Computed values

* monoclinic Y2Mo4O15 (space group P21/c, no. 14): vdW-DF3-opt2 calculated band gap 3.30 eV; vs experiment: band gap = 3.5 eV (monoclinic, powder, UV-vis diffuse reflectance)
* triclinic TlInP2Se6 (space group P-1, no. 2), at the r2SCAN+rVV10 geometry: HSE06 with spin-orbit coupling calculated band gap 2.15 eV